How well do first-principles methods describe C4H8N2O3 (P21/c)?

Volume
- calculated, r²SCAN+rVV10: 8.02 Å³/atom
- lab: 8.33 Å³/atom (100 K, diffraction)